Calculations on Ti₅Co₄Ag (P4/mmm) (fixed Ti₅Co₄Cu cell) with r²SCAN yield a theoretical VBM–CBM gap of 0.0 eV.

With OFR2, we obtain for CsTaF6 (R-3m) (remark: doubtful: it includes the strain energy of another functional's geometry) an E_form of -3.2 eV/atom.

Calculations on Y₆WO₁₂ (R3̄) (pressure: 12 GPa) with HSE06+BSE yield an exciton binding energy (lowest direct state) of 0.742 eV, a lowest dipole-allowed exciton energy of 3.911 eV, an optical reflectivity at a wavelength of 589 nm of 13.80 % and an optical constant n at 589 nm of 2.182.

Experiment gives WB2 (P6/mmm) a volume of 8.03 Å³/atom (diffraction). Calculations on AlB2-type WB₂ with r²SCAN yield a volume per atom of 9 Å3/atom.

Calculations on In₅GaAs₆ (P3m1) (fixed In₅GaP₆ cell) with HSE06+D3(BJ) yield a theoretical min. direct gap of 0.808 eV.

With r2SCAN+SOC, we obtain for TaV2Rh3Ni6 (C2/m) (+1.5% biaxial strain in the (100) plane) a theoretical VBM–CBM gap of 0.0 eV.

Calculations on In₃Ga₂P₂As₃ (Imm2) with r²SCAN yield a theoretical min. direct gap of 0.617 eV.

With PBEsol, we obtain for Mn3AuN (P-4m2) (+1.5% biaxial strain in the (110) plane) an optical reflectivity at a wavelength of 589 nm of 53.39 %, an optical constant n at 589 nm of 3.467, an imaginary part of the refractive index at 589 nm of 3.131, an optical constant n at 193 nm of 1.461 and an imaginary part of the refractive index at 193 nm of 2.267.

With HSE06, we obtain for InSbF₆ (C2/m) a theoretical VBM–CBM gap of 4.2 eV.

Calculations on Y₃RuSn₃Ge₂ (P6̄2m) (-1.5% axial strain in the [11̄00] direction) with PBEsol yield a density of states N(E) averaged over approximately E_F ± 0.2 eV of 0.528 states/eV per atom and a σ (uniaxial, tension positive) of 0.600 GPa.

With r²SCAN, we obtain for BiCuO₂ (R3̄m) a C13 of 97.03 GPa, a C33 of 205.7 GPa, a C44 of 8.71 GPa, a Poisson's ratio (Voigt–Reuss–Hill average) of 0.412, a v_L (polycrystal) of 4.313 km s⁻¹ and a polycrystalline transverse sound velocity of 1.669 km s⁻¹.

Calculations on Hf2TlN (R3m) with r²SCAN yield an E_form of -1.0 eV/atom.

Calculations on C6H2F4 (P21/c) (at 2 GPa) with PBEsol+D3(BJ) yield a theoretical min. direct gap of 4.042 eV.

Calculations on CSe₂ (Pbcn) with HSE06+D3 yield a volume per atom of 34 Å3/atom.

With LDA, we obtain for 2H-VS₂ a density of states N(E) averaged over approximately E_F ± 0.2 eV of 0.966 states/eV per atom and a largest local spin magnetic moment μ_spin of 0.000 μB.

With SevenNet-0 (machine-learned potential), we obtain for CaMgPt₄ (F4̄3m) a Hill-averaged shear modulus G_H of 23.47 GPa, a polycrystalline Young's modulus (Hill) of 66.98 GPa, a C11 of 181.9 GPa, a C12 of 138.0 GPa, a C44 of 24.57 GPa and a Poisson's ratio (Voigt–Reuss–Hill average) of 0.427.

Calculations on Sr₂IrInO₆ (C2/m) ((001) plane strained biaxially by -0.75%) with HSE06 yield a largest local spin magnetic moment μ_spin of 1.276 μB.

Calculations on Re₃Ir (Pm3̄m) ((001) plane strained biaxially by -1%) with PBEsol yield a density of states N(E) averaged over approximately E_F ± 0.2 eV of 0.736 states/eV per atom, a Fermi velocity averaged over the Fermi surface of 5.548 10⁵ m/s, an energy difference ΔE with respect to the unstrained lattice of 5.735 meV atom⁻¹ and a mean in-plane normal stress in the tension-positive convention of -6.435 GPa.

Calculations on Ga₄TaNb₃O₁₆ (C2) (-2.4% axial strain in the [001] direction) with r²SCAN yield an energy difference ΔE with respect to the unstrained lattice of 5.653 meV atom⁻¹ and a σ (uniaxial, tension positive) of -6.878 GPa.

With SCAN, we obtain for InGaS₃ (P6₁) a CBM effective mass of 0.25 m0.

With PBEsol, we obtain for Ba2Ca2ZnCu (Amm2) an E_form of -0.1 eV/atom.

Calculations on NdCuPb (P63/mmc) with HSE06 (remark: not the ground state) yield a volume per atom of 24 Å3/atom.

With B3PW91, we obtain for C8H6F3NO (P-1) (at 3 GPa) a theoretical VBM–CBM gap of 4.5 eV.

Calculations on Zn₂SeTe (R3m) (R3m configuration, 50% heteroatomic pairs) with PET-OMat-S (machine-learned potential) yield a ΔE relative to the R3m ordered structure (25% unlike pairs) of 1.364 meV atom⁻¹.

Calculations on BaMgZnGa₂ (F222) with MACE-MPA-0 (machine-learned potential) yield a bulk modulus of 36 GPa.

When unstrained LaScO3 (Pnma) is measured, the band gap is 6.0 eV (onset of optical conductivity). Calculations on LaScO₃ (P2/c) (fixed LaLuO₃ cell) with r²SCAN yield a theoretical VBM–CBM gap of 3.8 eV.

Calculations on InGeP (P3m1) ((0001) plane strained biaxially by +0.75%) with B1WC yield a theoretical min. direct gap of 0.706 eV.

Calculations on Zr₂GeC MAX phase ((0001) plane strained biaxially by +2.25%) with r²SCAN yield a strain perpendicular to the (0001) plane of -1.627 %.

Calculations on In₂Ga₃Al₃As₈ (P3m1) (P3m1 configuration, 40% heteroatomic pairs) with r²SCAN yield a ΔE relative to the P3m1 ordered structure (20% unlike pairs) of -0.122 meV atom⁻¹.

With PET-OMat-S (machine-learned potential), we obtain for Pd₂Ga (C2/m) a Hill-averaged shear modulus G_H of 30.78 GPa, a polycrystalline Young's modulus (Hill) of 86.01 GPa, a Poisson's ratio (Voigt–Reuss–Hill average) of 0.397, a v_L (polycrystal) of 4.178 km s⁻¹, a polycrystalline transverse sound velocity of 1.727 km s⁻¹ and a Debye temperature from elastic constants of 235.1 K.

Calculations on GeAs₂Te₄ (R3̄m) (R3̄m configuration, 20% heteroatomic pairs) with vdW-DF2 (remark: doubtful: it includes the strain energy of another functional's geometry) yield a ΔE relative to the R3̄m ordered structure (40% unlike pairs) of -13.78 meV atom⁻¹.

Calculations on Cs₃Cl₂Br (P6̄m2) with PET-OMat-S (machine-learned potential) yield a C44 of 5.27 GPa, a Poisson's ratio (Voigt–Reuss–Hill average) of 0.325, a v_L (polycrystal) of 2.294 km s⁻¹, a polycrystalline transverse sound velocity of 1.167 km s⁻¹ and a Debye temperature from elastic constants of 108.5 K.